Q: What does LDA give for CsCl-type NiMn ((001) in-plane biaxial strain of -2%)?
A: The volume per atom is 11.4 Å³ per atom.
As measured, unstrained NiMn (Pm-3m) has a volume of 13.23 Å³/atom (diffraction).

Task: estimate the SevenNet-0 (machine-learned potential) result for epsilon-FeSi in P2_13, no. 198 (uniaxially strained by -3% along [001]).
Answer: volume per atom 10.9 Å³ per atom

Task: estimate the PBEsol result for Li4NH in I41/a.
Answer: cell parameter a 4.811 Å, c 9.812 Å, mass density 1.251 g/cm^3, average nearest-neighbor distance 1.926 Å, shortest Li nearest-neighbour distance 1.910 Å and maximum distance from Li to its first-shell neighbors 2.170 Å
Measurements on it find a = 4.877, c = 9.877 Å (293 K, diffraction).

Q: What does PBE give for AgCu3Ni2Sn2 in R3m, no. 160 (at 10 GPa)?
A: The cell parameter a is 4.272 Å, the c is 20.99 Å, the mass density is 9.810 g/cm^3, the average nearest-neighbor distance is 2.556 Å, the shortest Sn nearest-neighbour distance is 2.551 Å and the maximum distance from Sn to its first-shell neighbors is 3.147 Å.

Task: estimate the PET-OMat-S+D3(BJ) (machine-learned potential) result for wurtzite ZnS in P63mc.
Answer: frequency of the lowest Γ-point optical mode (negative values denote imaginary frequencies) 69.42 1/cm

Task: estimate the SevenNet-l3i5 (machine-learned potential) result for HfNbO4 in R-3m, no. 166.
Answer: Voigt–Reuss–Hill shear modulus 69.70 GPa, Hill-averaged Young's modulus 191.6 GPa, second-order elastic constant C11 352.4 GPa, second-order elastic constant C12 176.3 GPa, second-order elastic constant C13 227.0 GPa and second-order elastic constant C33 317.6 GPa

Q: What does PBE give for calcite-type ScBO3 in R-3c, no. 167 (at 1.5 GPa)?
A: The cell parameter a is 4.791 Å, the c is 15.39 Å, the mass density is 3.379 g/cm^3, the average nearest-neighbor distance is 1.537 Å, the shortest O nearest-neighbour distance is 1.387 Å and the maximum distance from O to its first-shell neighbors is 1.387 Å.
Experiment gives ScBO3 (G0_1 type, R-3c) at ambient pressure a = 4.76, c = 15.3 Å. Experiment gives ScBO3 (calcite type, R-3c) at ambient pressure a density of 3.45 g/cm³.

Q: What does PW91 give for SrCd3F8 in Pm-3m, no. 221 (at 6 GPa)?
A: The volume per atom is 13.6 Å³ per atom.

Q: What does PBE give for GeSb2S4 in I-4m2, no. 119 (at 2 GPa)?
A: The volume per atom is 22.8 Å³ per atom.

Task: estimate the r2SCAN+D3(BJ) result for In4S3Se3 in P2/m, no. 10.
Answer: volume per atom 24.3 Å³ per atom

Q: What does GFN1-xTB (tight binding) give for delta-TiN ((001) in-plane biaxial strain of +0.75%) (remark: without LO-TO splitting)?
A: The maximum zone-center phonon frequency (no LO-TO splitting) is 302 1/cm.

Q: What does PBE give for BiSbAs2O10 in P-1, no. 2 ((100) in-plane biaxial strain of -1%)?
A: The harmonic mean of the directional hole effective masses is 2.424 m_e, the E(ε) − E(0) is 1.495 meV/atom and the mean in-plane stress (negative in compression) is -1.322 GPa.

Q: What does r2SCAN give for Pb2TiSnO6 in P4/mmm, no. 123?
A: The theoretical Eg (direct) is 2.168 eV.

Q: What does PBE+D3(BJ) give for HfSSe in R3m, no. 160 (uniaxially strained by +1.2% along [1-100])?
A: The E(ε) − E(0) is 1.184 meV/atom and the uniaxial normal stress (compression negative) is 1.446 GPa.

Q: What does LDA give for Li5GaN2Te in P4/mmm, no. 123?
A: The cell parameter a is 4.249 Å, the c is 7.361 Å, the mass density is 3.248 g/cm^3 and the average nearest-neighbor distance is 2.067 Å.

Q: What does MACE-MPA-0 (machine-learned potential) give for Hg6SSe4Te in P3m1, no. 156?
A: The second-order elastic constant C44 is 11.55 GPa, the isotropic Poisson ratio (VRH) is 0.352, the polycrystalline longitudinal elastic wave velocity vl is 2.771 km/s, the vt (polycrystal) is 1.326 km/s and the Debye temperature from elastic constants is 140.7 K.

Q: What does GW (G0W0@PBE) give for MgSnO2 in P4mm, no. 99?
A: The theoretical Eg (direct) is 2.829 eV.

Q: What does PBEsol give for Mg2CrMoO8 in Amm2, no. 38?
A: The theoretical energy gap is 2.58 eV.

Q: What does PBE give for NaMg4Sc in F-43m (+2.4% uniaxial strain along [111], other dimensions held)?
A: The DOS within ~0.2 eV of EF is 0.800 states/eV per atom.

Task: estimate the PBE result for W5GeSi9 in Fmm2, no. 42 (-2.4% axial strain along [010] at fixed cross-section) (remark: doubtful: the average over energy may be far from the value at the Fermi level itself, and can even change the other way).
Answer: DOS within ~0.4 eV of EF 0.148 states/eV per atom

Q: What does PBE give for B20 CoGe in P213 (at 15 GPa)?
A: The cell parameter a is 4.514 Å, the mass density is 9.503 g/cm^3, the average nearest-neighbor distance is 2.349 Å, the shortest Ge nearest-neighbour distance is 2.349 Å, the maximum distance from Ge to its first-shell neighbors is 2.798 Å and the (V − V0)/V0 is -7.390 %.
In the lab, CoGe (Ni3Sn4 type, C2/m) at ambient pressure shows a density of 8.24 g/cm³ (pycnometric). In the lab, CoGe (cubic B20 (FeSi type), P213) at ambient pressure shows a = 4.631 Å (powder, earlier published value).

Q: What does PBEsol give for a sheet of InSe (uniaxial strain of +1% parallel to the shortest primitive vector)?
A: The harmonic mean of the directional hole effective masses is 0.651 m_e, the E(ε) − E(0) is 0.291 meV/atom and the σ2D (uniaxial, tensile positive) is 0.295 N/m.

Q: What does PBEsol give for β-NaS in P6_3/mmc, no. 194 ((11-20) in-plane biaxial strain of +3%) (remark: doubtful)?
A: The direction-averaged optical dielectric constant is 4.207 and the direction-averaged n(0) is 2.051.

Q: What does WC give for InGaSbAs in R3m, no. 160?
A: The formation energy is -0.10 eV/atom.

Task: estimate the PBE result for FeCl2 in P4_2/mnm, no. 136 (remark: not the ground state).
Answer: volume per atom 21.0 Å³ per atom
Experimentally, FeCl2 (R-3m) has a volume of 21.91 Å³/atom (diffraction).

Q: What does LDA give for CaAl2HfO6 in Imm2 (+2.4% uniaxial strain along [100], other dimensions held)?
A: The harmonic mean of the directional hole effective masses is 1.232 m_e.

Task: estimate the SevenNet-0 (machine-learned potential) result for Pt2Al3 in P-3m1, no. 164.
Answer: volume per atom 16.3 Å³ per atom

Task: estimate the PBE result for L12 PdCu3 in Pm-3m.
Answer: formation energy -0.10 eV/atom

Task: estimate the LDA result for SiGe in P3m1, no. 156 (remark: doubtful: the gap is so narrow that the bands may be inverted).
Answer: harmonic mean of the directional hole effective masses 0.141 m_e

Task: estimate the rev-vdW-DF2 result for SnGe3Se3Te in Pm, no. 6.
Answer: harmonic mean of the directional hole effective masses 0.312 m_e

Q: What does PBEsol give for HfZr3S8 in I-42m, no. 121?
A: The harmonic mean of the directional hole effective masses is 0.406 m_e.

Task: estimate the PBE result for In2PAs in R3m (remark: without LO-TO splitting).
Answer: maximum zone-center phonon frequency (no LO-TO splitting) 289 1/cm